Calculated properties

formula & space group & system & theory & remark & result & lab value \\
\hline
rhombohedral indium aluminum nitride InAlN2 & R-3m & - & DFT (PBEsol) & - & softest optical mode frequency at q = 0 (negative if unstable) 184.9 cm⁻¹; average high-frequency dielectric constant 7.349 & - \\
AgPb4O4Cl & - & ultrathin sheet, isotropic in-plane strain of +1% & HSE06 hybrid DFT & - & theoretical bandgap 3.9 eV & - \\
tetragonal tantalum monophosphide & I4_1md & -1.5% strain applied along the [100] axis & PET-OMAD-S (machine-learned potential) & - & softest optical mode frequency at q = 0 (negative if unstable) 134.2 cm⁻¹ & - \\
Tl2ClI & P4/mmm & - & r2SCAN meta-GGA & - & theoretical lowest direct band-gap energy E_dir 2.106 eV & - \\
monoclinic cadmium copper tungsten oxide CdCuW2O8 & P2 & - & DFT-LDA & - & DOS near EF (about ±0.4 eV) 0.241 states/eV per atom; degree of spin polarisation around EF -62.92 %; largest local magnetic moment (spin contribution) 0.597 μB & - \\
rhombohedral MgAl7 intermetallic & R-3m & - & r2SCAN meta-GGA & - & DOS at the Fermi level 0.351 states/eV per atom & - \\
rhombohedral WSiC2 & R3m & - & MACE-MPA-0 (machine-learned potential) & - & V/N 11 Å^3/atom & - \\
CoPt & Pm-3m & on the lattice of CoFe & revTPSS & - & net spin moment 1.0 Bohr magnetons per atom & unstrained CoPt (P4/mmm): saturation moment per atom = 1.2 μB (magnetization) \\
trigonal Ga3PAs2 & P3m1 & - & DFT (PBEsol) & - & enthalpy of formation -0.3 eV atom⁻¹ & - \\
cubic Ge5C3 & P-43m & +1% strain applied along the [001] axis & GFN1-xTB (tight binding) & - & V/N 15 Å^3/atom & - \\
monoclinic CdFeTe3O8 & C2 & - & PBE+U & - & enthalpy of formation -1.5 eV atom⁻¹ & - \\
TiCo2Ga & P4/mmm & - & DFT (PBEsol) & - & enthalpy of formation -0.5 eV atom⁻¹ & TiCo2Ga (Fm-3m): formation enthalpy = -216.8 kJ/mol, or -0.5617 eV/atom (powder, 298 K, high-temperature direct synthesis calorimetry) \\
4H-zinc monosulfide & P6_3mc & biaxially strained by -0.8% in the (0001) plane & PET-OMat-S+D3(BJ) (machine-learned potential) & - & total energy per atom referenced to zero strain 1.198 meV atom⁻¹; mean biaxial stress (tension positive) -1.260 GPa & - \\
orthorhombic tantalum niobium phosphide TaNbP2 & Pmm2 & sheared by +5.4% between the [001] and [010] axes & MS2 & doubtful & Fermi velocity averaged over the Fermi surface 3.413 10⁵ m/s & - \\
rhombohedral lead tin sulfide PbSnS3 & R3m & - & DFT (PBE) & - & ρ 4.971 g/cc; mean NN distance 2.642 Å; lattice constant a 3.794 Å; cell parameter along the c axis 33.94 Å; average distance from the Pb site to its 6 nearest neighbors 3.232 Å & PbSnS3 (orthorhombic, Pnma): density = 5.96 g/cm³ \\
vanadium molybdenum oxide V2MoO8 & - & ultrathin sheet, +1% uniaxial strain along the shortest lattice vector & r2SCAN meta-GGA & - & in-plane transverse strain -0.700 % & - \\
Pb3Sn2Se2Te3 & I4mm & -1.5% uniaxial strain along [110] & DFT (PBE) & doubtful: the gap is so narrow that the bands may be inverted & electron effective mass 0.20 m₀ & - \\
L12 Pt3Sn & Pm-3m & under 6 GPa & DFT (PBE) & - & DOS near EF (about ±0.2 eV) 0.294 states/eV per atom; Fermi velocity averaged over the Fermi surface 3.086 10⁵ m/s; intraband plasma frequency ωp (isotropic average) 2.324 eV; direction-averaged ρλ 30.99 10⁻¹⁶ Ω m² & - \\
trigonal InAl2AsSb2 & P3m1 & - & MS2 & - & V/N 29 Å^3/atom & - \\
beta′-AgZn & - & -0.5% strain applied along the [111] axis & WC & - & DOS near EF (about ±0.2 eV) 0.250 states/eV per atom; Fermi velocity averaged over the Fermi surface 14.01 10⁵ m/s & - \\
orthorhombic ZnPb intermetallic & Pmma & - & DFT (PBE) & - & softest optical mode frequency at q = 0 (negative if unstable) 34.05 cm⁻¹ & - \\
rhombohedral SnGeSe2 & R-3m & +0.75% strain applied along the [1-100] axis & PET-OMAD-S (machine-learned potential) & - & V/N 24 Å^3/atom & - \\
fluorite-type platinum dialuminide & Fm-3m & - & SCAN & doubtful: it includes the strain energy of another functional's geometry & enthalpy of formation -1.2 eV atom⁻¹ & formation enthalpy = -252 kJ/mol (quoted from the de Boer and Pretorius compilations) \\
tetragonal SnGeTe2 & P4/mmm & - & DFT (PBEsol) & - & ΔE relative to the R-3m configuration 25.68 meV atom⁻¹ & - \\
tetragonal SbGaAs2 & P-4m2 & - & DFT (PBE) & - & softest optical mode frequency at q = 0 (negative if unstable) 39.26 cm⁻¹ & - \\
tetragonal copper zinc zirconium sulfide Cu2ZnZrS4 & I-4 & - & DFT (PBE) & - & electron effective mass 0.64 m₀ & - \\
tetragonal FeCo7 intermetallic & P4/mmm & -0.5% strain applied along the [100] axis & DFT (PBE) & - & net spin moment 1.7 Bohr magnetons per atom & - \\
rhombohedral cesium nickel zirconium fluoride Cs2Ni3ZrF12 & R-3m & - & PET-OMat-S (machine-learned potential) & - & bulk modulus B 44 GPa & - \\
Ga4PN3 & P-43m & at 10 GPa & GFN1-xTB (tight binding) & - & V/N 14 Å^3/atom & - \\
tetragonal RhCuAl2 intermetallic & P4/mmm & biaxially strained by +2% in the (001) plane & PET-OMAD-S (machine-learned potential) & - & total energy per atom referenced to zero strain 3.644 meV atom⁻¹; mean biaxial stress (tension positive) 2.182 GPa & - \\
tetragonal AgCuZn2 intermetallic & P4/mmm & +1.5% strain applied along the [110] axis & MACE-MPA-0 (machine-learned potential) & - & V/N 15 Å^3/atom & - \\
rhombohedral potassium metaniobate & R3m & - & DFT (PBEsol) & doubtful & hole effective mass (harmonic mean over directions) 1.587 m₀ & - \\